Crystal  Symmetry  Case  Functional  Remark  Result  lab value
VHfS4  C2/m  without spin polarization  DFT-PBE  doubtful  density of states within about 0.4 eV of the Fermi energy 0.571 states/eV per atom  -
TiHf3N4  R-3m  +1% (0001) biaxial strain  DFT (r2SCAN)  -  atomic volume 11 Å^3/atom  -
titanium orthosilicate (TiSiO4)  F-43m  -  B3LYP  -  computed E_gap 6.1 eV  -
GeGa2S4  R-3m  external pressure of 8 GPa  rev-vdW-DF2  -  (V − V0)/V0 -11.29 %  -
NbTaHfN3  Imm2  -  PET-OMat-S (machine-learned potential)  without LO-TO splitting  highest Γ-point phonon frequency 593 cm-1  -
RbLaS2  R-3m  +1.2% biaxial strain in the (10-10) plane  DFT-PBEsol  -  E_strained − E_unstrained 1.979 meV per atom; mean biaxial stress (tension positive) 0.874 GPa  -
Ni3Pd3Rb4S8  C2  +1% (001) biaxial strain  DFT (r2SCAN)  -  unit-cell edge length a 5.936 Å; lattice parameter b 27.54 Å; c-axis lattice parameter 6.015 Å; density ρ 4.199 g cm⁻³; mean nearest-neighbor separation 2.520 Å; shortest Pd nearest-neighbour distance 2.343 Å  -
Ni4AgCuSn2  P4/mmm  -  DFT-PBE  -  atomic volume 14 Å^3/atom  -
Ga2B2N3P  P3m1  -  GW (G0W0 from PBE)  -  computed Eg^dir 1.996 eV  -
aluminum nitride (AlN)  F-43m  -  DFT-PBEsol  -  shear modulus (VRH average) 117.4 GPa; Young's modulus (Voigt–Reuss–Hill average) 295.1 GPa; elastic stiffness c11 286.8 GPa; elastic stiffness c12 159.8 GPa; elastic stiffness c44 176.9 GPa  AlN (P63mc): shear modulus 131 GPa (ceramic, average over several tests, plate impact tests), Young's modulus 330 GPa (substrate ceramic)
Sn2GeSiO8  Cmm2  +2% biaxial strain in the (001) plane  MACE-MPA-0 (machine-learned potential)  -  atomic volume 11 Å^3/atom  -
VNbO5  Cm  +1.2% (010) biaxial strain  MACE-MPA-0 (machine-learned potential)  -  atomic volume 14 Å^3/atom  -
YNi5  P6/mmm  +3% biaxial strain in the (0001) plane  WC  -  density of states within about 0.2 eV of the Fermi energy 1.139 states/eV per atom; degree of spin polarisation around EF -17.02 %; maximum spin magnetic moment on a single atom 0.304 Bohr magnetons  -
cadmium sulfide (CdS)  P63mc  with the lattice vectors of CdSe  DFT-PBEsol  without LO-TO splitting  highest Γ-point phonon frequency 251 cm-1  CdS (F-43m): highest zone-centre phonon 246 cm⁻¹ (film, 4.1 nm, 100 K, in situ resonant Raman)
BN  -  sheet, +1.5% biaxial strain in its plane  DFT (LDA)  -  ionization potential 6.3 eV  -
PtCu3  Pm-3m  on the lattice of PtNi3  DFT (LDA)  doubtful  Fermi-surface average of vF 5.107 10⁵ m/s  -
BaCaTi2O6  Amm2  on the lattice of BaSrTi2O6  DFT-PBEsol  -  reciprocal of the direction-averaged inverse hole effective mass 1.237 mₑ  -
tetragonal ZrOS  P4/nmm  +2% biaxial strain in the (001) plane, other dimensions held  DFT (LDA)  -  E_strained − E_unstrained 14.27 meV per atom; mean biaxial stress (tension positive) 8.252 GPa  -
L12 InLa3  -  +1% (110) biaxial strain  MACE-MPA-0 (machine-learned potential)  -  E_strained − E_unstrained 1.545 meV per atom; mean biaxial stress (tension positive) 0.747 GPa  -
SnBa3S5  I4/mcm  +2% (001) biaxial strain  DFT-PBEsol  -  atomic volume 28 Å^3/atom  -
Pb2ZrSnO6  Amm2  +1% biaxial strain in the (001) plane  DFT (r2SCAN)  -  computed E_gap 2.7 eV  -
disilicon dinitride oxide (Si2N2O)  Cmc21  -3% (010) biaxial strain  DFT (r2SCAN)  -  conduction-band effective mass 0.46 mₑ  -
Al2Ta3Ti3C4  P-3m1  -  DFT (r2SCAN)  -  atomic volume 13 Å^3/atom  -
In2TeSe  P63mc  -  DFT (LDA)  -  elastic stiffness c44 7.82 GPa; polycrystalline Poisson's ratio ν (Hill average) 0.286  -
Cu3Rh  Cmmm  -1.5% (001) biaxial strain  DFT-PBEsol  -  atomic volume 12 Å^3/atom  -
Cu2Ni2N  P4/mmm  -  hybrid DFT (HSE06)  -  computed E_gap 0.0 eV  -
TlReS4  I41/amd  at 1 GPa  PET-OMAD-S (machine-learned potential)  -  atomic volume 27 Å^3/atom  -
Hg2TeS  Fmmm  external pressure of 4 GPa  DFT-PBEsol  -  density of states within about 0.2 eV of the Fermi energy 0.450 states/eV per atom  -
TaRbCs2O8  I-42m  -  MACE-MPA-0 (machine-learned potential)  -  formation energy from the elements -1.6 eV atom⁻¹  -
TiHfLaKO6  F-43m  external pressure of 6 GPa  DFT (r2SCAN)  -  atomic volume 12 Å^3/atom  -
MoReO6  Cmmm  (100) in-plane biaxial strain of +1.5%, no out-of-plane cell relaxation  DFT (r2SCAN)  doubtful  density of states within about 0.4 eV of the Fermi energy 0.219 states/eV per atom  -
Ge3Sn  P21/m  -  DFT-PBEsol  -  atomic volume 26 Å^3/atom  -